Simulation summary

We ran PBE on a neutral In vacancy (site 5 of 5) in In5P2As2Sb (#8) (30-atom cell) (remark: doubtful: the moment doesn't fit the electron count, so bands are partly filled on this k-mesh) and found that its total magnetization of the cell is 0.556 Bohr magnetons and its maximum site-projected spin moment is 0.191 Bohr magnetons.
When Sn3PbSe3S (#123) is calculated with PET-OMat-S (machine-learned potential), the polycrystalline shear modulus in the Voigt-Reuss-Hill approximation is 22.81 GPa, the Young's modulus (Voigt–Reuss–Hill average) is 58.76 GPa, the highest Γ-point phonon frequency of the simulation cell is 107.0 1/cm, the isotropic Poisson ratio (VRH) is 0.288, the longitudinal wave velocity of the polycrystalline aggregate is 3.505 km s⁻¹ and the vt (polycrystal) is 1.913 km s⁻¹.
When Na on the Sr site in SrInAs (#156) (16.7% Na) is calculated with PBEsol, the calculated largest Eg near the Fermi energy is 0.251 eV and the calculated energy gap between occupied and unoccupied states is 0.000 eV.
We ran PBEsol on a (11-20) slab of SrBiSbO6 (#149) (5.4 Å film) and found that its calculated bandgap energy is 1.35 eV.
We ran vdW-DF-cx on the (010) surface of TiTa (Cmmm) (9.3 Å film) and found that its average DOS within approximately ±0.2 eV of the Fermi level is 1.918 states/eV per atom.
We ran vdW-DF2 on a neutral Au vacancy (next to 3 Ag, 6 Au and 2 In) in Au3AgIn (#156) (30-atom cell) (remark: doubtful) and found that its average DOS within approximately ±0.4 eV of the Fermi level is 0.281 states/eV per atom.
We ran HSEsol on a (1 0 0) slab of In2GaSb2As (#44) (8.8 Å film) and found that its VBM depth below vacuum is 4.97 eV.
When InAlS3 (#161) is calculated with PET-OMat-S (machine-learned potential), the bulk modulus K is 80 GPa.
We ran PBEsol on ZnPb (#221) and found that its average DOS within approximately ±0.2 eV of the Fermi level is 0.479 states/eV per atom and its average electron speed at the Fermi level is 12.00 10⁵ m/s.
We ran PBEsol on a (11-20) slab of ordered Cd0.5Zn0.5Te (#160) (6.6 Å film) and found that its calculated direct band gap is 1.623 eV.
We ran SevenNet-l3i5+D3(BJ) (machine-learned potential) on MgTiO3 (C2/m) and found that its softest optical mode frequency at q = 0 (negative if unstable) is 118.0 1/cm.
When P on the O site (next to 2 Ta) in Ba2ScTaO6 (#38) (8.33% P) is calculated with r²SCANh, the calculated largest Eg near the Fermi energy is 0.797 eV, the calculated energy gap between occupied and unoccupied states is 0.096 eV, the total magnetization of the cell is 1 Bohr magnetons and the maximum site-projected spin moment is 0.376 Bohr magnetons. In experiments on undoped Ba2ScTaO6 (Fm-3m), the band gap is 4.66 eV (powder, diffuse reflectance).
When W3Re (#223) is calculated with PBE, the E_form is 0.03 eV/atom.
We ran r²SCAN+SOC on NaTh3 (#221) and found that its average DOS within approximately ±0.4 eV of the Fermi level is 1.296 states/eV per atom.
We ran PBEsol on PbCdTe2 (#166) and found that its a-axis length is 4.394 angstrom and its c-axis lattice parameter is 21.42 angstrom.
We ran PBE+D3(BJ) on a neutral Al vacancy (site 1 of 3) in Al3BP4 (#8) (32-atom cell) (remark: doubtful: the cell, or its vacuum, may be too small for this result) and found that its total magnetization of the cell is 0.972 Bohr magnetons and its maximum site-projected spin moment is 0.329 Bohr magnetons.
When Al3FeCo (#8) is calculated with PBE, the average DOS within approximately ±0.4 eV of the Fermi level is 0.553 states/eV per atom, the degree of spin polarisation around EF is -40.57 % and the maximum site-projected spin moment is 1.454 Bohr magnetons.
We ran r²SCAN on Ge substituting for Si (next to 4 Si, 3 Ta and 1 Ti) in TiTaSi4 (P-1) (1 in 24) and found that its average DOS within approximately ±0.4 eV of the Fermi level is 0.388 states/eV per atom.
We ran PBEsol on a neutral Hg vacancy (next to 3 Se and 1 Te) in Cd2Hg2Se3Te (#6) (32-atom cell) and found that its mean outward NN displacement Δr around the defect is -0.270 angstrom and its maximum host-atom displacement Δr_max is 0.479 angstrom.
We ran MS2 on a 2D sheet of Bi2BrI3Cl2 (remark: doubtful) and found that its VBM depth below vacuum is 6.98 eV.
When a neutral C-on-Si antisite defect in TaSiC2 (#156) (36-atom cell, from the pure elements) is calculated with SevenNet-l3i5 (machine-learned potential), the E_form is 3.97 eV.
When Ge5Si (#44) is calculated with HSE06, the calculated bandgap energy is 0.99 eV.
We ran PBE on the (110) surface of TiVMnCo (P4mm) (4.1 Å film) and found that its net magnetic moment μ is 0.12 μB per atom.
When InGa5Te6 (#8) is calculated with LDA, the orientationally averaged effective hole mass (harmonic average) is 0.223 mₑ.